DFT results

[r²SCAN+rVV10] In2AlAsSe3 (Cm, No. 8), (010) facet: specific surface energy = 0.54 J m⁻²
[r²SCAN+U+rVV10] MgVO3 (Cmcm, No. 63): volume per atom = 13.8 Å^3/atom; vs experiment: MgVO3 (Cmmm): volume = 13.88 Å³/atom (diffraction)